{"compound": "PbFCl-type bismuthyl bromide", "method": "PBE+D3(BJ)", "⟨ε_∞⟩": 6.725, "mean long-wavelength refractive index": 2.593, "refractive index difference n_e − n_o": -0.381, "measured": "BiOBr (layered BiOBr, P4/nmm): refractive index = 2.2 (nanostructure, at 1550 nm, in the basal plane, spectral ellipsometry)"}